Computed values

r2SCAN gives magnesium zirconium oxide (Mg2Zr5O12) (P-1) an E_f of -3.54 eV per atom.

r2SCAN gives rhodium tin boride (Rh6Sn4B) (P63/mmc) a volume of 17.1 A^3/atom. In the lab, it shows a volume of 16.88 Å³/atom (diffraction).

r2SCAN predicts that the (120) face of rubidium triborate (P212121) has a surface formation energy of 0.55 J m⁻².

r2SCAN predicts that the (310) face of magnesium zirconium nitride (MgZr4N5) (I4/m) (remark: on (310), next to N and Zr) has a ΔE‡_diss from H2(g) (r²SCAN) of 0.3 eV, a dissociation barrier of adsorbed H2 (r2SCAN) of 0.44 eV, a DFT-r2SCAN transition-state energy for bond cleavage in H2 of 0.30 eV and an E_ads(dissociated H2, adjacent fragments, r2SCAN) of -0.16 eV.

r2SCAN gives the (001) face of scandium indium sulfide (ScInS3) (I41/amd) an E_ad (intact H2, r2SCAN) of -0.14 eV.

r2SCAN predicts that scandium zirconium nitride (Sc6Zr2N) (C2/c) has a surface energy of the most stable facet and termination of 1.23 J m⁻² and a work function Φ for the most stable facet and termination of 3.21 eV.

r2SCAN predicts that the (102) face of lithium lanthanum oxide (LiLaO2) (P21/c) has a surface formation energy of 0.78 J m⁻².

r²SCAN+rVV10 gives Th2N2Te (I4/mmm) a density of 9.41 g/cm³, a ΔE vs. competing phases of -360 meV atom⁻¹ and an E_coh per atom of 7.08 eV per atom. As measured, Th2N2Te (I4/mmm) has a density of 9.44 g/cm³ (U2N2Sb type, X-ray density, X-ray diffraction).